Calculated properties

With LC-ωPBE, we obtain for triclinic gallium orthoniobate (GaNbO4) (space group P1, #1) (P1 ordering, 65% unlike pairs) (remark: doubtful: it includes the strain energy of another functional's geometry) a configurational energy (C2/m ordering taken as zero) of 55.76 meV per atom.

Calculations on orthorhombic Ti3C (space group Pnma, #62) with PET-OMat-S (machine-learned potential) yield a G_VRH of 69.81 GPa, a Hill Young's modulus E_H of 179.7 GPa, a Hill-averaged Poisson ratio of 0.287, a polycrystalline longitudinal sound velocity of 6.944 km/s, a v_t (polycrystal) of 3.796 km/s and an elastic Debye temperature θ_D of 531.5 K.

Calculations on trigonal ordered Ga0.75Al0.25Se0.75S0.25 (space group P3m1, #156) (+1.5% (0001) biaxial strain) with revM11 yield a calculated energy gap of 6.12 eV.

With r²SCAN, we obtain for trigonal In3BN2P2 (space group P3m1, #156) a D(E) averaged from about 0.2 eV below to about 0.2 eV above E_F of 0.086 states/eV per atom.

With GGA-PBEsol, we obtain for triclinic CuAgAl2Te4 (space group P1, #1) a V/N of 28.5 Å3/atom.

Calculations on orthorhombic ordered Ba0.5Sr0.5Pb2O3 (space group Amm2, #38) with TASK yield a CBM effective mass of 0.43 m_e.

Calculations on monoclinic ordered PbSn3Se3.5S0.5 (space group Cm, #8) ((010)-plane biaxial strain: +2%, cell clamped out of plane) with rev-vdW-DF2 yield a directional harmonic mean hole mass ⟨1/m_h*⟩⁻¹ of 0.225 m_e, a strain energy E_s of 4.053 meV per atom and an average in-plane stress (tensile positive) of 1.139 GPa.

With GW (G0W0@PBEsol), we obtain for tetragonal Cs2PdHgBr6 (space group I4/mmm, #139) (ε_[100] = -3%, uniaxial) a calculated energy gap of 2.21 eV.

Calculations on Co5NiSn6 (space group Cmmm) with PET-OMat-S (machine-learned potential) yield a K_0 of 112 GPa.

With r²SCAN, we obtain for cubic Mg2SnSe4 (space group Fd-3m, #227) a lattice parameter along the a axis of 11.14 angstrom, a ρ_calc of 4.637 g/cm3, an average nearest-neighbor distance ⟨d_NN⟩ of 2.606 angstrom, a shortest bond length from Se to its first coordination sphere of 2.569 angstrom and a longest Se–X distance (X = first-shell neighbor) of 2.699 angstrom.

Calculations on rhombohedral V3Cr3Ge2 (space group R32, #155) with HSE yield a calculated energy gap of 0.00 eV.

With GGA-PBEsol, we obtain for thortveitite-type scandium pyrosilicate (at p = 3 GPa) a calculated energy gap of 4.50 eV.

With RPA@r2SCAN, we obtain for trigonal NaLiZrF6 (space group P312, #149) an E_form of -3.55 eV per atom.

Calculations on rhombohedral SiNH6F (space group R3m, #160) with B3PW91 yield a calculated energy gap of 7.09 eV.

Calculations on BaMgAsF (space group P4/nmm) with GGA-PBEsol yield an E_form of -2.10 eV per atom.

With Stillinger-Weber (force field), we obtain for rhombohedral mercuric sulfide (HgS) (space group R3m, #160) a V/N of 25.1 Å3/atom. Measurements on HgS (F-43m) find a volume of 25.05 Å³/atom (diffraction).